formula & space group & case & theory & remark & result & experimental value \\
\hline
tetragonal palladium lead phosphide Pd5PbP & P4/mmm & - & r2SCAN meta-GGA & - & volume 16.2 Å³ per atom & - \\
trigonal In3NP2 & P3m1 & -0.8% equibiaxial strain in (0001) & SevenNet-l3i5 (machine-learned potential) & - & energy relative to the unstrained cell 1.149 meV/atom; mean in-plane stress, positive in tension -1.039 GPa & - \\
MgPd2Zn & Fm-3m & - & r²SCAN+SOC & - & volume 14.7 Å³ per atom & - \\
rhombohedral NaNCO & R3m & +1.2% equibiaxial strain in (0001) & DFT (PBEsol) & - & hole mass (harmonic mean over directions) 2.495 m_e; energy relative to the unstrained cell 0.251 meV/atom; mean in-plane stress, positive in tension 0.444 GPa & - \\
rhombohedral barium bismuthate & R-3 & - & rSCAN & doubtful: it includes the strain energy of another functional's geometry & formation energy -2.04 eV per atom & - \\
monoclinic NaP3O8 & C2/m & -2% [001] uniaxial strain & HSE06 hybrid DFT & - & computed band gap 6.81 eV & - \\
monoclinic SnZnSSe & P2/m & - & MACE-MPA-0 (machine-learned potential) & - & bulk modulus 61 GPa & - \\
trigonal barium iron tin oxide Ba3FeSn2O9 & P-3m1 & -0.8% [11-20] uniaxial strain & optPBE-vdW & - & volume 14.0 Å³ per atom & - \\
W3ReO12 & I4mm & - & WC & - & density of states within about 0.4 eV of the Fermi level 0.144 states/eV per atom & - \\
monoclinic copper cadmium tin oxide CuCdSn4O6 & Pm & - & DFT (PBEsol) & doubtful & volume 17.3 Å³ per atom & - \\
cubic molybdenum iridium nickel silicide Mo2IrNiSi2 & F-43m & at a pressure of 4 GPa & PET-OMat-S (machine-learned potential) & - & volume 15.3 Å³ per atom & - \\
trigonal MgZn2SSe2 & P3m1 & - & BEEF-vdW & - & computed band gap 0.00 eV & - \\
tetragonal Ba2GaO3Br & P4/nmm & - & r2SCAN meta-GGA & - & volume 18.9 Å³ per atom & - \\
tetragonal Pb3CdSSe3 & P4mm & - & r2SCAN meta-GGA & - & volume 27.4 Å³ per atom & - \\
monoclinic RuCo2Ni intermetallic & Cm & applied [100]–[010] shear of +2.25% & PET-OMat-S (machine-learned potential) & - & energy relative to the unstrained cell 1.505 meV/atom; shear stress 1.807 GPa & - \\
tetragonal calcium magnesium gold nitride Ca2MgAuN & P4/mmm & - & r2SCAN meta-GGA & - & formation energy -0.78 eV per atom & - \\
tetragonal titanium tritelluride & P4/mmm & constrained to the SnTe3 lattice & HSE12s & doubtful & magnetic moment 0.27 μB per atom & - \\
InGaBi2 & C2/m & - & DFT-LDA & - & density of states within about 0.2 eV of the Fermi level 0.389 states/eV per atom & - \\
rhombohedral CoCu4Al2 intermetallic & R-3m & - & HSE06 hybrid DFT & - & density of states within about 0.2 eV of the Fermi level 0.230 states/eV per atom; spin polarisation near the Fermi level -6.16 %; largest spin moment on one atom 1.788 μB & - \\
cubic IrAu7 intermetallic & Fm-3m & - & HSE06 hybrid DFT & - & density of states within about 0.2 eV of the Fermi level 0.393 states/eV per atom & - \\
rhombohedral Rh3Ni2 intermetallic & R-3m & - & DFT (PBEsol) & - & volume 12.4 Å³ per atom & - \\
orthorhombic gallium aluminum indium nitride Ga4AlInN6 & Cmmm & +0.8% [001] uniaxial strain & r2SCAN meta-GGA & without LO-TO splitting & highest zone-center phonon 700 cm⁻¹ & - \\
trigonal AuCuIn2Sn4 intermetallic & P3m1 & - & revTPSS & doubtful & density of states within about 0.2 eV of the Fermi level 0.384 states/eV per atom & - \\
trigonal cadmium nickel oxide Cd2NiO3 & P-3m1 & moments aligned in the same direction & MS-PBEl & - & magnetic moment 0.33 μB per atom & - \\
MgSnP2O8 & C2/m & +0.5% biaxial strain in the (010) plane & B3PW91 & - & computed smallest direct gap 5.212 eV & - \\
tetragonal barium tantalum sulfide BaTa4S6 & P4/mmm & - & SevenNet-0 (machine-learned potential) & - & bulk modulus 98 GPa & - \\
monoclinic C18H10Cl2N2O4 & P21/c & at a pressure of 6 GPa & rVV10 & - & volume 8.5 Å³ per atom & C18H10Cl2N2O4 (P21/c) at ambient pressure: volume = 10.73 Å³/atom (305 K, diffraction) \\
BaYb2NiO5 & Immm & +0.75% uniaxial strain along [001] & PBEsol+SOC & 4f moments left out & magnetic moment 0.16 μB per atom & - \\
rhombohedral titanium indium nitride Ti2InN & R3m & -4.5% equibiaxial strain in (11-20) & DFT (PBEsol) & - & density of states within about 0.2 eV of the Fermi level 0.497 states/eV per atom; mean Fermi velocity 2.952 10⁵ m/s; energy relative to the unstrained cell 59.36 meV/atom; mean in-plane stress, positive in tension -15.89 GPa & - \\
monoclinic silver indium fluoride Ag5InF8 & C2/m & - & r2SCAN meta-GGA & - & electron effective mass 0.49 electron masses & - \\
cubic CoMn7 intermetallic & Fm-3m & - & TM & not the ground state; doubtful & density of states within about 0.2 eV of the Fermi level 1.391 states/eV per atom & - \\
trigonal CoNi2In3 intermetallic & P-3m1 & - & PET-OMat-S (machine-learned potential) & - & elastic constant C44 29.70 GPa; Poisson's ratio (Hill average) 0.359; longitudinal speed of sound in a polycrystal 4.152 km/s; transverse speed of sound in a polycrystal 1.946 km/s; elastic Debye temperature 261.4 K & - \\